Simulation summary

## Mg3Cd2ZnTe6 [#115], +1.5% uniaxial strain along [001]
HSE06 hybrid DFT results
volume: 34 Å³ per atom

## TiMnCo4 [#216]
GGA-PBEsol results
volume: 12 Å³ per atom

## FeCdGa5 [#40]
r2SCAN meta-GGA results
volume: 16 Å³ per atom

## Pb2CdSnSe2S2 [#6], -1.6% biaxial strain in the (100) plane
GGA-PBEsol results
volume: 25 Å³ per atom

## In4Al3As4P3 [#160], at 1.5 GPa
r2SCAN meta-GGA results
volume: 24 Å³ per atom

## Sn6S2PoTe3 [C2/m], +0.75% uniaxial strain along [010]
PET-MAD-S 1.6 (machine-learned potential) results
volume: 31 Å³ per atom

## niobium monosulfide [#187]
r2SCAN meta-GGA results
volume: 16 Å³ per atom
experiment: volume 15.55 Å³/atom (diffraction)

## Mg2LaNbO6 [C2/m]
MACE-MPA-0 (machine-learned potential) results
volume: 14 Å³ per atom

## Bi2Sb2S3Te3 [P2/m]
rev-vdW-DF2 results
volume: 30 Å³ per atom

## Ca3Zn2Ga [P-3m1], -0.5% biaxial strain in the (10-10) plane
GGA-PBEsol results
volume: 23 Å³ per atom

## CdCu3O4 [R-3m]
r2SCAN meta-GGA results
volume: 10 Å³ per atom

## Pt2NiSi3 [R3m]
HISS results
volume: 15 Å³ per atom

## Ag8CuIn3 [#156]
HSE06 hybrid DFT results
volume: 19 Å³ per atom

## La2MnCuSi4 [Amm2]
GGA-PBEsol results
volume: 18 Å³ per atom

## C6N6O3 [#4]
rVV10 results
volume: 13 Å³ per atom

## Ge4Si5C3 [#156], +0.8% biaxial strain in the (0001) plane
r2SCAN meta-GGA results
volume: 16 Å³ per atom

## Pt9AlSn2 [P4/mmm]
r2SCAN meta-GGA results
volume: 16 Å³ per atom

## BaCaSn2O6 [#155]
rigid-ion Morse (force field) results
volume: 13 Å³ per atom

## Sc4SbS2 [#63]
HSE06 hybrid DFT results
volume: 20 Å³ per atom

## Mg2CdI6 [#12]
rev-vdW-DF2 results
volume: 35 Å³ per atom

## WCrO6 [#129]
DFT-LDA results
volume: 13 Å³ per atom

## Rb2VBr5 [#107], -2.4% uniaxial strain along [001]
SevenNet-l3i5 (machine-learned potential) results
volume: 38 Å³ per atom

## Ti2Ni3 [#63], +3% uniaxial strain along [100]
GGA-PBEsol results
volume: 13 Å³ per atom

## Cu2HgPbSe2Te2 [#5], -2% uniaxial strain along [001]
GGA-PBEsol results
volume: 27 Å³ per atom

## TaGeNi12Ga2 [#139], -3% biaxial strain in the (001) plane
PET-MAD-S 1.6 (machine-learned potential) results
volume: 11 Å³ per atom

## C4H11NO2Te [#31], at 3 GPa
PET-OMAD-S+D3(BJ) (machine-learned potential) results
volume: 8 Å³ per atom

## PbGeTeO6 [#149]
MACE-MPA-0 (machine-learned potential) results
volume: 14 Å³ per atom

## SrCo3O4 [#123]
MACE-MPA-0 (machine-learned potential) results
volume: 14 Å³ per atom

## YPt2Ni [#123]
MS2 results
volume: 16 Å³ per atom

## In2PAs [P3m1]
r2SCAN meta-GGA results
volume: 27 Å³ per atom

## Ge2STe [#160], +1.5% biaxial strain in the (0001) plane
optB88-vdW results
volume: 26 Å³ per atom

## SnPt4Te10 [#12], at 3 GPa
rev-vdW-DF2 results
volume: 25 Å³ per atom